Simulation summary

| Formula | Space group | Case | Functional | Remark | Result | experimental value |
|---|---|---|---|---|---|---|
| Lu2Si2O7 | Fd-3m | - | HSE06 hybrid DFT | - | calculated band gap 7.02 eV | Lu2Si2O7 (C2/m): optical gap = 7.15 eV (10 K, exciton peak in synchrotron VUV luminescence excitation) |
| VN | P63/mmc | -2% biaxial strain in the (0001) plane | GFN1-xTB (tight binding) | without LO-TO splitting | highest zone-center phonon frequency 393 cm-1 | - |
| ordered Sn0.5Ge0.5S | Cm | - | B3PW91 | doubtful: the step to a band edge, which was taken from another method's bands, may not hold here | calculated band gap 0.16 eV | - |
| TaTi3Si4 | Pm | - | PET-MAD-S 1.6 (machine-learned potential) | - | lowest optical phonon at the zone centre (negative if imaginary) 136.4 cm⁻¹ | - |
| InAlSn2O6 | R3 | +1% biaxial strain in the (0001) plane, other dimensions held | DFT (PBEsol) | - | calculated band gap 1.11 eV | - |
| Li3N | P6/mmm | +1% biaxial strain in the (0001) plane, other dimensions held | TASK | - | calculated smallest direct gap 2.060 eV | - |
| Sr2LaNbO6 | P4/mmm | - | MACE-MPA-0 (machine-learned potential) | - | volume 16.5 Å³/atom | - |
| InS | - | 2D slab, +1.5% uniaxial strain in its plane, at right angles to a shortest lattice vector | HSE06@PBE | - | calculated band gap 2.70 eV | - |
| R-Nb2O5 | - | - | PBE+U | - | hole mass (harmonic mean over directions) 1.942 m_e | - |
| ordered Mg0.25Zn0.75Se | Cm | - | DFT (PBE) | - | volume 24.5 Å³/atom | - |
| TaNbW2S8 | P-6m2 | on the lattice of TaNbW2Se8 | vdW-DF-C09 | doubtful | density of states within about 0.4 eV of the Fermi level 0.357 states/eV per atom | - |
| YSc2GaN4 | R-3m | - | DFT (PBEsol) | - | volume 11.5 Å³/atom | - |
| IrNi2Si6 | P-3m1 | - | DFT (PBEsol) | - | formation energy -0.49 eV/atom | - |
| Nb2AsP | Pc | - | DFT-LDA | - | calculated band gap 0.00 eV | - |
| skutterudite IrP3 | - | - | PET-OMat-S (machine-learned potential) | - | bulk modulus 171 GPa | - |
| SnCdO2 | Cm | - | rev-vdW-DF2 | - | mean distance from the Cd site to its 2 nearest neighbours 2.320 Å | - |
| c-HfO2 | - | at 3 GPa | r2SCAN meta-GGA | - | mean electron effective mass 0.85 m_e | - |
| Ta3WC4 | C2/m | C2/m order with 46% unlike pairs | DFT (PBEsol) | - | calculated band gap 0.00 eV | - |
| PbGe | F-43m | +1.5% biaxial strain in the (110) plane | DFT (PBE) | - | density 6.849 g/cm³; mean distance to the nearest neighbour 2.796 Å; shortest distance from Pb to its first shell of neighbours 2.796 Å; longest distance from Pb to its first shell of neighbours 2.812 Å; strain normal to the (110) plane -0.873 % | - |
| LiMg2Pt | Fm-3m | - | DFT (PBE) | - | density of states within about 0.2 eV of the Fermi level 0.365 states/eV per atom; mean Fermi velocity 8.216 10⁵ m/s; shear modulus (Hill average) 34.71 GPa; Young's modulus (Hill average) 89.65 GPa; elastic constant C11 94.87 GPa; elastic constant C12 59.91 GPa | - |
| GaAl3N4 | Pm | - | DFT (PBEsol) | - | shortest distance from Ga to its first shell of neighbours 1.933 Å; longest distance from Ga to its first shell of neighbours 1.958 Å | - |
| NbWO4 | - | 2D slab | DFT (PBE) | - | work function 7.14 eV | - |
| ZnSnO3 | R3c | - | DFT (PBEsol) | - | volume 11.6 Å³/atom | - |
| Ti2Fe4SnC | P4/mmm | - | DFT (PBE) | - | formation energy 0.30 eV/atom | - |
| HfMo2N3 | P-3m1 | - | DFT (PBEsol) | - | density 11.03 g/cm³; mean distance to the nearest neighbour 2.183 Å; lattice constant a 2.890 Å; lattice constant c 17.16 Å | - |
| PbSn4S5 | I4/mmm | - | DFT (PBEsol) | - | volume 24.0 Å³/atom | - |
| MoSeTe | P63mc | - | PBE+D3(BJ) | - | calculated band gap 0.55 eV | - |
| MgGeO3 | R32 | +0.8% biaxial strain in the (11-20) plane | DFT (PBE) | - | mean electron effective mass 0.29 m_e | - |
| Mn3SiC | I4/mcm | - | DFT (PBE) | - | formation energy -0.24 eV/atom | - |
| Mo3ReSe8 | Pmm2 | - | DFT-LDA | - | density of states within about 0.4 eV of the Fermi level 0.230 states/eV per atom | - |
| SnHfGe2 | R3m | - | PET-OMAD-S (machine-learned potential) | - | formation energy -0.10 eV/atom | - |
| Zr2Pd5Zn5 | Cm | +0.8% biaxial strain in the (001) plane | DFT (PBE) | - | lattice constant a 9.178 Å; lattice constant b 5.264 Å; lattice constant c 8.610 Å; density 8.700 g/cm³; mean distance to the nearest neighbour 2.606 Å; shortest distance from Pd to its first shell of neighbours 2.477 Å | - |